First-principles data

The (1 0 0) facet of orthorhombic LaCo$_{2}$Ga$_{5}$ [Immm] (7.9 Å thick film) was studied in BEEF-vdW, where its work function equals 4.5 eV.
A substitutional molybdenum impurity at the hafnium site (MoHf) in hexagonal HfPdSn [P6$_{3}$mc] (substitution level 1/12) was studied in HSE06 hybrid DFT, where its density of electronic states g(E) within roughly 0.4 eV on either side of the Fermi level equals 0.231 states/eV per atom.
Within HSE12, rhombohedral MnZnCr$_{3}$AlSe$_{8}$ [R3m] is found to have a net magnetization of 1.0 μ_B/atom.
Within HSE06 hybrid DFT, a substitutional molybdenum impurity at the germanium site (MoGe) in chalcopyrite magnesium germanium arsenide (substitution level 1/8) (remark: doubtful: it includes the strain energy of another functional's geometry) is found to have a substitution energy E$_{sub}$ of 1.8 eV.
Within DFT (PBEsol), the (0 0 1) facet of orthorhombic scandium monosilicide [Pnma] (7.9 Å thick film) is found to have a work function of 3.9 eV.
Within AM05, neutral antisite iron on the iridium sublattice (FeIr) in tetragonal MgFeIr$_{2}$ [P4/mmm] (32-atom host supercell, chemical potentials taken from the elemental phases) (remark: doubtful: it includes the strain energy of another functional's geometry) is found to have an E$_{form}$ of 0.6 eV.
A neutral Pd vacancy (site 2 of 4) in HfPd9Bi2 [P4/mmm] (24-atom cell) was studied in r2SCAN meta-GGA, where its density of electronic states g(E) within roughly 0.4 eV on either side of the Fermi level equals 0.449 states/eV per atom.
tetragonal neptunium tetrachloride [I4$_{1}$/amd] was studied in DFT (PBEsol) (remark: doubtful), where its density of electronic states g(E) within roughly 0.2 eV on either side of the Fermi level equals 1.439 states/eV per atom and its DOS spin polarization near E$_{F}$ equals 100 %.
Within r2SCAN meta-GGA, monoclinic Ti$_{2}$Co$_{3}$IrPt$_{2}$ [C2/m] (remark: doubtful) is found to have an isotropic Poisson ratio (VRH) of 0.283, a polycrystalline longitudinal elastic wave velocity v$_{l}$ of 5.344 km/s, a polycrystalline transverse sound velocity of 2.937 km/s and a θ$_{D}$ from elastic constants of 409.4 K.
Within WC, the (0001) facet of rhombohedral NiAu$_{4}$Sn$_{10}$ [R$\bar{3}$m] (19.9 Å thick film) is found to have a calculated bandgap of 0.0 eV.
orthorhombic VCr$_{5}$ [Cmmm] was studied in MACE-MPA-0 (machine-learned potential), where its K$_{0}$ equals 236 GPa.
A substitutional molybdenum impurity at the vanadium site (Mo$_{\mathrm{V}}$) in hexagonal Nb$_{2}$V$_{3}$Rh [P6$_{3}$/mmc] (dopant: Mo, 5.56%) was studied in r2SCAN meta-GGA, where its density of electronic states g(E) within roughly 0.4 eV on either side of the Fermi level equals 0.992 states/eV per atom.
monoclinic ordered Si$_{2}$Se$_{0.75}$S$_{0.25}$ [Cm] was studied in BEEF-vdW, where its heat of formation equals -0.2 eV per atom.
Within SCAN+rVV10, the (11-20) surface of Li2BaCaP2 [P-3m1] (4.4 Å film) (remark: doubtful: it includes the strain energy of another functional's geometry) is found to have a γ$_{surf}$ of 0.8 J/m².
A neutral La vacancy in LiLa2CuO2S2 [P-4m2] (32-atom cell) was studied in DSH, where its calculated HOMO-LUMO gap equals 0.000 eV, its total magnetization of the cell equals 3 Bohr magnetons and its largest local magnetic moment (spin contribution) equals 0.799 Bohr magnetons.
Within HSE06 hybrid DFT, a neutral tellurium vacancy defect (VTe) (next to 4 Cd) in monoclinic PbCd$_{3}$Se$_{2}$Te$_{2}$ [Pm] (32-atom supercell) is found to have a mean radial shift ⟨Δr⟩ of the defect's first neighbours (negative if inward) of -0.204 Å and a maximum host-atom displacement of 0.924 Å.
Within DFT-LDA, tetragonal SrScP [P4/nmm] is found to have a density of electronic states g(E) within roughly 0.4 eV on either side of the Fermi level of 0.947 states/eV per atom.
The (10-10) surface of Y2RuIn3 [P63/mmc] (15.0 Å film) was studied in TASK, where its work function equals 3.0 eV.
Neutral antisite platinum on the titanium sublattice (PtTi) (site 2 of 2) in rhombohedral Ti$_{3}$PtSe$_{6}$ [R$\bar{3}$] (30-atom supercell) was studied in HSE06 hybrid DFT (remark: doubtful: the average over energy may be far from the value at the Fermi level itself, and can even change the other way), where its density of electronic states g(E) within roughly 0.4 eV on either side of the Fermi level equals 0.349 states/eV per atom.
Within r2SCAN meta-GGA, the (001) surface of BaCuBSe3 [C2/m] (7.1 Å film) is found to have an electron affinity χ of 3.1 eV.
trigonal CsScCdBr$_{6}$ [P312] was studied in DFT (PBEsol) (remark: doubtful), where its conduction-band effective mass equals 1.06 mₑ.
rhombohedral Mn$_{2}$ZnC [R3m] was studied in PBEsol+DMFT, where its largest long-lived d-shell local moment in the paramagnetic state equals 1.298 Bohr magnetons, its largest equal-time local magnetic moment of any d shell equals 2.280 Bohr magnetons and its quasi-particle mass in units of the bare band mass equals 2.764.
Within PET-OMAD-S (machine-learned potential), the (1 1 0) facet of tetragonal MgHfZrPd [P4mm] (13.8 Å thick film) is found to have a γ$_{surf}$ of 1.5 J/m².
Within HSE06 hybrid DFT, the (11$\bar{2}$0) facet of rhombohedral Ni$_{3}$Cu [R$\bar{3}$m] (7.4 Å thick film) is found to have a calculated bandgap of 0.0 eV.
Within HSE06 hybrid DFT, the (0 1 0) facet of monoclinic IrSb$_{2}$ [P2$_{1}$/c] (13.1 Å thick film) is found to have a calculated bandgap of 0.3 eV. Experimentally, bulk IrSb2 (P21/c) has a band gap of 0.98 eV (polycrystal, from high-temperature transport measurements).
A (110) film of CaYS$_{2}$ (≈11-Å-thick layer, film plane {100} in the underlying cubic frame, outermost Ca exchanged for Cd) was studied in r2SCAN meta-GGA, where its density of electronic states g(E) within roughly 0.2 eV on either side of the Fermi level equals 0.317 states/eV per atom.
hexagonal CaYNi$_{2}$As$_{2}$ [P6$_{3}$/mmc] was studied in AM05, where its density of electronic states g(E) within roughly 0.4 eV on either side of the Fermi level equals 0.583 states/eV per atom.
A neutral carbon vacancy defect (VC) (site 3 of 4) in monoclinic Zr$_{7}$TaC$_{4}$N$_{4}$ [Pm] (32-atom host supercell, chemical potentials taken from the elemental phases) was studied in TM (remark: doubtful: it includes the strain energy of another functional's geometry), where its E$_{form}$ equals 0.7 eV.
Hg substituting for Au in CsAuTe2Se [C2/c] (1 in 6) was studied in optB88-vdW, where its calculated max. energy gap near E$_{F}$ equals 0.539 eV and its calculated HOMO-LUMO gap equals 0.000 eV.
Within DFT-LDA, Sb substituting for Te (site 2 of 4) in TiMo2Se2Te4 [P3m1] (1 in 16) (remark: doubtful) is found to have a total magnetization of the cell of 0.000 Bohr magnetons and a largest local magnetic moment (spin contribution) of 0.000 Bohr magnetons.
Br substituting for O in RuO2 [Pa-3] (1 in 16) was studied in HSE03, where its density of electronic states g(E) within roughly 0.4 eV on either side of the Fermi level equals 0.296 states/eV per atom.
The (0 1 0) facet of orthorhombic TiMoAl$_{2}$ [Imm2] (12.6 Å thick film) was studied in r2SCAN+SOC, where its γ$_{surf}$ equals 2.0 J/m².